Computed values

## ReMoW2S8, sheet
revPBE results
work function: 3.99 eV

## PdSeS (Pca21), (100) surface, 11.6 Å film
DFT (r2SCAN) results
work function: 4.71 eV

## hexagonal SnIn (No. 194), (10-10)-oriented surface, 4.0-Å-thick slab
DFT-PBE results
work function: 4.07 eV

## tetragonal NiBaS2 (No. 129), (100)-oriented surface, 6.6-Å-thick slab
DFT-PBEsol results
work function: 4.01 eV

## tetragonal BiNb (No. 109), (110)-oriented surface, 5.5-Å-thick slab
AM05 results
work function: 4.22 eV

## cubic Ga2PdLi (No. 225), (110)-oriented surface, 8.8-Å-thick slab
rev-vdW-DF2 results
work function: 3.85 eV

## trigonal HfTe2 (No. 164), sheet, 3-layer stack
DFT (LDA) results
work function: 4.96 eV

## MnFePdNi (P4mm), (110) surface, 3.8 Å film
DFT-PBEsol results
work function: 4.65 eV

## LaHg2 (P6/mmm), (11-20) surface, 7.5 Å film
r²SCAN+D4 results
work function: 3.79 eV

## monoclinic Cr3Te4, (001)-oriented surface, 12.3-Å-thick slab
DFT-PBE results
work function: 4.76 eV
experiment: Cr3Te4 (C2/m): work function = 5.49 eV (film, 7 nm, synchrotron photoemission)

## fluorite-type CoSi2, (111)-oriented surface, 9.3-Å-thick slab
vdW-DF results
work function: 5.15 eV
experiment: CoSi2 (Fm-3m): work function = 4.77 eV (photoemission in ultrahigh vacuum)

## nisbite (NiSb2), (010)-oriented surface, 6.4-Å-thick slab
DFT (r2SCAN) results
work function: 4.50 eV

## Cu2ThGe2, (100) film, around 8 Å in thickness, indices relative to the ordered structure's axes
DFT-PBEsol results
work function: 4.12 eV

## tetragonal Mo2W (No. 139), (110)-oriented surface, 8.9-Å-thick slab
DFT-PBEsol results
work function: 4.78 eV

## Ni3Al4 (C2/m), (001) surface, 13.6 Å film
DFT-PBEsol results
work function: 4.46 eV

## rhombohedral AlCo (No. 166), (10-10)-oriented surface, 6.2-Å-thick slab
rev-vdW-DF2 results
work function: 4.48 eV

## monoclinic Cu6Ni (No. 12), (100)-oriented surface, 12.4-Å-thick slab
DFT (r2SCAN) results
work function: 4.62 eV

## rhombohedral GeSb2Te4 (No. 166), (10-11)-oriented surface, 11.0-Å-thick slab
DFT-PBEsol results
work function: 4.78 eV

## hexagonal ZnMg2 (No. 189), (10-10)-oriented surface, 18.5-Å-thick slab
DFT-PBE results
work function: 3.54 eV

## rhombohedral InAuSe2 (No. 160), sheet, 2-layer stack
PBE+D3(BJ) results
remark: doubtful
work function: 4.47 eV

## CoNiSi2 (P21), (100) surface, 8.8 Å film
DFT-PBE results
work function: 4.95 eV

## TiMgSnTe4, neutral vacancy on the Ti sublattice in a sheet, simulation box of 28 atoms
WC results
remark: doubtful
work function: 5.05 eV

## tetragonal TaTiC2 (No. 123), (110)-oriented surface, 6.6-Å-thick slab
DFT-PBEsol results
work function: 3.76 eV

## WHfO4, (010) film, ~10 Å thick ({110} of the parent tetragonal lattice), outermost O replaced by Se
DFT (r2SCAN) results
work function: 4.13 eV